Computed values

Compound & Symmetry & Method & Result & measured \\
\hline
monoclinic Cu₂TiSe₃ & C2/m, no. 12 & r2SCANh & computed direct band gap 1.03 eV; volumetric mass density 5.84 g/cc; E_compound − E_competing phases 8 meV/atom & - \\
monoclinic Li2ZrO3 & C2/c & HSE & computed direct band gap 5.60 eV; volumetric mass density 4.20 g/cc; E_compound − E_competing phases 9 meV/atom & smallest direct gap 5.5 eV (powder, UV-vis diffuse reflectance), density 4.15 g/cm³ (298 K, theoretical density) \\
orthorhombic Pb(HCO₂)₂ & P2₁2₁2₁, no. 19 & HSE & computed direct band gap 5.23 eV; computed Eg (with SOC) 4.71 eV & - \\
monoclinic Mg₂Sn₂As₃P & C2, no. 5 & r²SCAN & computed direct band gap 1.16 eV & - \\